Computed values

With PBEsol, we obtain for a (10-10)-oriented surface of MgSiN2 in R-3m, rhombohedral (5.7 Å film) a surface energy of 3.72 J/m2.

Calculations on the neutral V_O defect (next to 4 Mg and 2 Zn) in Mg5ZnO6 in C2/m, monoclinic (24-atom cell) with PBE yield an average outward relaxation of the first-neighbor shell around the defect of -0.035 angstrom and a max. displacement of host atoms of 0.296 angstrom.

With PET-OMat-S (machine-learned potential), we obtain for the neutral Se_Te defect (site 2 of 3) in ordered W0.5Mo0.5Se0.5Te1.5 in P3m1, trigonal (24-atom cell, from the pure elements) (remark: doubtful: it includes the strain energy of another functional's geometry) a defect formation enthalpy ΔHf of -0.62 eV.

Calculations on the (001) surface of rutile-type ZrO2 in P42/mnm (6.5 Å film) with HSE06@PBE yield a VBM depth below vacuum of 7.71 eV.

With PBEsol, we obtain for TiNbSi4 in Amm2, orthorhombic an a of 3.577 angstrom, a b of 3.524 angstrom, a c-axis lattice parameter of 13.58 angstrom, a calculated density of 4.912 g/cm^3, an average nearest-neighbour interatomic distance of 2.502 angstrom and a minimum atomic pair distance r_min of 2.409 angstrom.

Calculations on Ga substituting for Si (site 4 of 4) in SiO2 in P1 (1 in 8) with PBE yield an a of 5.060 angstrom, a b of 7.248 angstrom, a c-axis lattice parameter of 7.256 angstrom, an average bond length at the dopant site (4 nearest neighbors) of 1.844 angstrom and a volume change per atom of 2.569 %.

Calculations on a (010)-oriented surface of ordered Zr0.5Ti0.5N in Pmmn, orthorhombic (8.9 Å film) with PBEsol yield a work function φ of 2.59 eV.

With PBE, we obtain for the neutral V_C defect in Nb4C2PS in P-6m2, hexagonal (under +2.4% of biaxial strain in the (0001) plane, 32-atom cell) a density of states N(E) averaged over approximately EF ± 0.4 eV of 0.395 states/eV per atom.

With r2SCAN, we obtain for a neutral O vacancy (next to 2 Ti) in Pb2ZrTiO6 in Pm (30-atom cell, from the pure elements) a defect formation enthalpy ΔHf of 5.01 eV.

With PBE, we obtain for the In_Ge defect (next to 3 Ge and 1 Si) in ordered Ge0.4Si0.6 in C2/m, monoclinic (1 in 12) an a of 6.847 angstrom, a b of 3.953 angstrom, a c-axis lattice parameter of 16.47 angstrom, an average bond length at the dopant site (4 nearest neighbors) of 2.574 angstrom and a volume change per atom of 1.426 %.

Calculations on dhcp Pd with r2SCAN yield an a of 2.757 angstrom and a c-axis lattice parameter of 9.122 angstrom.

Calculations on the neutral V_Ta defect (site 2 of 4) in Ta5NbN6 in P-6, hexagonal (36-atom cell) with LAK yield a density of states N(E) averaged over approximately EF ± 0.4 eV of 0.181 states/eV per atom.

Calculations on the Cd_Fe defect in Bi2AlFeO6 in R3, rhombohedral (1 in 4) with PBEsol (remark: not the ground state) yield a substitutional energy of 1.34 eV.

Calculations on Bi substituting for Mg (site 3 of 3) in Mg3CdZn2O6 in P3m1 (1 in 9) with MACE-MPA-0 (machine-learned potential) yield a substitutional energy of 4.76 eV.

Calculations on a (0001)-oriented surface of Y2O3 in R-3c, rhombohedral (7.6 Å film) with PBE yield a VBM depth below vacuum of 3.97 eV.

Calculations on LiMg5 in P-62m, hexagonal with PBE yield a density of states N(E) averaged over approximately EF ± 0.4 eV of 0.363 states/eV per atom, a direction-averaged Drude plasma frequency of 6.172 eV, an unscreened plasma energy in the basal plane of 5.982 eV, a ρ0λ averaged over transport directions of 12.46 10⁻¹⁶ Ω m², a basal-plane ρλ of 13.31 10⁻¹⁶ Ω m² and a mixing energy relative to Mg and Li in the P63/mmc structure of -29.33 meV/atom.

With PBEsol, we obtain for the neutral O_i defect in ilmenite-type ZnTiO3 in R-3, rhombohedral (40-atom cell, from the pure elements) a defect formation enthalpy ΔHf of 1.68 eV.

With PBE+D3(BJ), we obtain for the neutral Sb_Bi defect in BiSbSeTe2 in R3m, rhombohedral (under +2.4% of biaxial strain in the (0001) plane, 35-atom cell) an average outward relaxation of the first-neighbor shell around the defect of -0.048 angstrom and a max. displacement of host atoms of 0.080 angstrom.

Calculations on a neutral H interstitial in SnGe4 in C2/m (30-atom cell) with PBE (remark: doubtful) yield a density of states N(E) averaged over approximately EF ± 0.4 eV of 0.137 states/eV per atom.

Calculations on the Sn_In defect in ordered In0.25Ga0.75Se in P3m1, trigonal (1 in 4) with r²SCAN+D3(BJ) yield a substitutional energy of 1.60 eV.

Calculations on W substituting for Ta in TaNb3CN3 in P4mm (1 in 4) with PBE yield a density of states N(E) averaged over approximately EF ± 0.4 eV of 0.408 states/eV per atom.

Calculations on the neutral V_S defect (site 2 of 4) in WSSe in P3m1, trigonal (36-atom cell, from the pure elements) with PET-OMat-S+D3(BJ) (machine-learned potential) yield a defect formation enthalpy ΔHf of 3.85 eV.

Calculations on a (110)-oriented surface of Cs2SiF6 in Fm-3m, cubic (12.5 Å film) with LDA yield a calculated minimum direct band gap of 6.452 eV.

With PBEsol, we obtain for a neutral Ge vacancy (site 3 of 5) in Ge5Si3 in P3m1 (32-atom cell, Ge-rich) a defect formation enthalpy ΔHf of 2.24 eV.

With PBE, we obtain for a (001)-oriented surface of α-cristobalite-like CO2 in P41212, tetragonal (12.7 Å film) an average nearest-neighbour interatomic distance of 1.347 angstrom, a vertical distance between the film's topmost and bottommost nuclei of 12.77 angstrom and a minimum atomic pair distance r_min of 1.185 angstrom.

Calculations on a (110)-oriented surface of ZnTe in F-43m, cubic (10.9 Å film) with PBE+D3(BJ) yield a VBM depth below vacuum of 5.12 eV. When the (110) surface of ZnTe (F-43m) is measured, the ionisation energy is 5.76 eV ((110) face).

With PBE, we obtain for a film with its surfaces parallel to the (001) planes of ordered Mg0.5Zn0.5O (about 9 Å thick ({100} on the underlying cubic axes)) a VBM depth below vacuum of 4.58 eV.

Calculations on a (100)-oriented surface of GdPd2P2 in I4/mmm, tetragonal (6.2 Å film) with SevenNet-0 (machine-learned potential) yield a surface energy of 0.83 J/m2.

With RPBE, we obtain for a (100)-oriented surface of TiSe in Pnma, orthorhombic (12.8 Å film) (remark: doubtful: it includes the strain energy of another functional's geometry) a surface energy of 1.20 J/m2.

With rev-vdW-DF2, we obtain for a (001)-oriented surface of ordered Hf0.5Ti0.5N in Pmmn, orthorhombic (12.5 Å film) a density of states N(E) averaged over approximately EF ± 0.2 eV of 0.524 states/eV per atom.

With PBEsol, we obtain for the Mo_Ta defect (site 1 of 2) in LiAgTa2O6 in R3, rhombohedral (1 in 8) a calculated maximum gap around the Fermi energy of 1.287 eV and a calculated occupied-unoccupied gap of 0.000 eV.

Calculations on the W_Ta defect (site 2 of 2) in ordered Ta0.8Nb0.2C in C2/m, monoclinic (1 in 12) with r2SCAN yield a density of states N(E) averaged over approximately EF ± 0.4 eV of 0.315 states/eV per atom.